DFT-r2SCAN run on orthorhombic Rh2Sc2Zn in Immm finished: intrinsic resistivity at 300 K = 21.7 uOhm cm
DFT-HSE06 run on SrCu2Te2 in I4/mmm, +1.2% uniaxial strain along [100] finished: mean atomic volume = 24.9 Å³/atom
DFT-PBEsol run on trigonal N2TaV in P31m finished: formation energy from the elements = -1.24 eV/atom
M08-SO run on rhombohedral ordered Cd0.5Zn0.5In2O4 in R3m, -0.8% biaxial strain in the (0001) plane finished: theoretical lowest direct bandgap = 4.849 eV
DFT-PBEsol run on rhombohedral GeHfO3 in R3m finished: long-wavelength index of refraction (isotropic average) = 2.220, extraordinary minus ordinary refractive index = -0.089
DFT-r2SCAN run on rhombohedral ordered Sn0.6Ge0.1Si0.3 in R3m finished: formation energy from the elements = 0.16 eV/atom
DFT-r2SCAN run on TiIr2 in Cmmm (remark: without LO-TO splitting) finished: highest optical phonon frequency at Γ = 311 cm⁻¹
DFT-HSE06 run on tetragonal As2BaCu2 in P4/nmm (remark: without LO-TO splitting) finished: highest optical phonon frequency at Γ = 178 cm⁻¹
DFT-HSE06 run on monoclinic ordered BaMg0.5Cd0.5ZnSe3 in C2/m finished: theoretical VBM–CBM gap = 2.87 eV
DFT-r2SCAN run on orthorhombic MoRh in Cmmm finished: DOS within ~0.4 eV of E_F = 0.584 states/eV per atom
PET-OMat-S (machine-learned potential) run on orthorhombic CaCuPd in Imma finished: G_VRH = 33.77 GPa, Hill Young's modulus E_H = 88.71 GPa, Poisson's ratio (Voigt–Reuss–Hill average) = 0.314, longitudinal wave speed c_L in a polycrystal = 4.412 km s⁻¹, transverse elastic wave velocity in the polycrystal = 2.299 km s⁻¹, elastic-constant Debye temperature T_D = 291.2 K
DFT-PBEsol run on tetragonal Ag2AuS4TiTl in P-42m finished: bulk elastic modulus = 47 GPa
MS0 run on orthorhombic ordered Si0.5Sn0.5 in Pmma (remark: doubtful: the gap is so narrow that the bands may be crossed or inverted) finished: theoretical lowest direct bandgap = 0.164 eV
TM run on rhombohedral Br6Cu2Ru in R-3 (remark: doubtful: it includes the strain energy of another functional's geometry) finished: formation energy from the elements = -0.45 eV/atom
DFT-r2SCAN run on zinc-blende aluminum monophosphide, +0.5% biaxial strain in the (110) plane finished: mean atomic volume = 20.6 Å³/atom
DFT-HSE06 run on orthorhombic TiB (titanium monoboride) in Pnma finished: DOS within ~0.2 eV of E_F = 0.336 states/eV per atom
SevenNet-l3i5 (machine-learned potential) run on monoclinic CSn7 in Pm, +3.6% shear strain between [001] and [010] finished: E_strained − E_unstrained = 1.182 meV/atom, tangential stress = 0.340 GPa
DFT-r2SCAN run on rhombohedral ordered In0.2Al0.8As0.8Sb0.2 in R3m (remark: doubtful) finished: c-axis phonon thermal conductivity κ_ph at T = 300 K = 13.54 W/mK
DFT-PBEsol run on La4Pd3O8 in I4/mmm finished: formation energy from the elements = -2.36 eV/atom
mTASK run on trigonal In4S7Sn in P-3m1 finished: hole eff. mass (directional harmonic avg.) = 0.924 m_0
DFT (LDA) run on monoclinic AgAlSeTe in Cc (remark: doubtful: it includes the strain energy of another functional's geometry) finished: formation energy from the elements = -0.39 eV/atom
SOGGA run on AlB2-type chromium diboride in P6/mmm, +0.75% biaxial strain in the (11-20) plane finished: DOS within ~0.2 eV of E_F = 0.866 states/eV per atom, mean Fermi velocity ⟨v_F⟩ = 2.727 10⁵ m/s, spin polarisation in the vicinity of the Fermi level = 54.67 %, maximum local spin moment = 0.501 Bohr magnetons, E_strained − E_unstrained = 1.297 meV/atom, mean in-plane stress σ_∥ (positive = tensile) = 3.838 GPa; vs experimental value: CrB2 (P6/mmm): ordered moment = 0.5 μB (for Cr, in a cycloidal order, by neutron scattering, on a very thin sample)
DFT-PBEsol run on tetragonal Ca2CuNRh in P4/mmm finished: c33 = 359.4 GPa, c44 = 31.40 GPa, Drude plasma energy ħω_p averaged over directions = 4.611 eV, unscreened plasma energy in the basal plane = 2.793 eV, ω_p ∥ c = 6.942 eV, ρ_0λ averaged over transport directions = 14.80 10⁻¹⁶ Ω m²
DFT-r2SCAN run on tetragonal AgGa2LiSe4 in I-4 finished: effective mass of electrons = 0.18 m_0
DFT-r2SCAN run on Y4PAsBi2 in P2/m finished: mean atomic volume = 27.4 Å³/atom
DFT-PBEsol run on triclinic ordered Ta0.5Nb0.5AsP in P-1 finished: G_VRH = 103.7 GPa, Hill Young's modulus E_H = 253.9 GPa, largest normal-mode wavenumber at the simulation cell's Brillouin-zone center = 372.5 cm⁻¹, excess enthalpy over a mechanical mixture of C2/m NbAsP and C2/m TaAsP = -0.690 meV/atom, Poisson's ratio (Voigt–Reuss–Hill average) = 0.225, longitudinal wave speed c_L in a polycrystal = 6.026 km s⁻¹
DFT-HSE06 run on rhombohedral Ni3Pt in R-3m, +3% shear strain between [1-100] and [0001] (remark: doubtful: the cell isn't fully relaxed) finished: DOS within ~0.2 eV of E_F = 0.304 states/eV per atom, spin polarisation in the vicinity of the Fermi level = -22.50 %, maximum local spin moment = 1.138 Bohr magnetons, E_strained − E_unstrained = 1.640 meV/atom, tangential stress = 2.255 GPa
AM05 run on orthorhombic MgNiO2 in Pmmm, -4.5% uniaxial strain along [001] finished: maximum local spin moment = 1.146 Bohr magnetons, E_strained − E_unstrained = 21.75 meV/atom, σ_uniaxial (tensile > 0) = -18.09 GPa
HISS run on cubic CNTi8 in Fm-3m finished: theoretical VBM–CBM gap = 0.00 eV
PET-MAD-S 1.6 (machine-learned potential) run on Sc4NS3 in Cmmm (remark: without LO-TO splitting) finished: highest optical phonon frequency at Γ = 400 cm⁻¹
PBEsol+D3 run on tetragonal BiBrSr4Te2 in I4/mmm finished: c33 = 75.38 GPa, c44 = 12.01 GPa, Poisson's ratio (Voigt–Reuss–Hill average) = 0.253, longitudinal wave speed c_L in a polycrystal = 3.383 km s⁻¹, transverse elastic wave velocity in the polycrystal = 1.946 km s⁻¹, elastic-constant Debye temperature T_D = 196.3 K
PET-MAD-S 1.6 (machine-learned potential) run on VPdAl2 in P4/mmm finished: bulk elastic modulus = 148 GPa